Formula; Space group; Theory; Remark; Result; experimental value
triclinic TlInP2Se6; P-1; HSE06+D3; D3 may have made this false; "unit-cell parameter a 6.393 Å; lattice parameter b 7.401 Å; cell parameter along the c axis 12.151 Å; interaxial angle alpha 100.48 °; lattice angle β 93.29 °; lattice angle γ 114.16 °"; -
β-YF3; -; HSE06; -; "unit-cell parameter a 6.271 Å; lattice parameter b 6.877 Å; cell parameter along the c axis 4.531 Å"; a = 6.353, b = 6.85, c = 4.393 Å (diffraction, on the paper's own axes)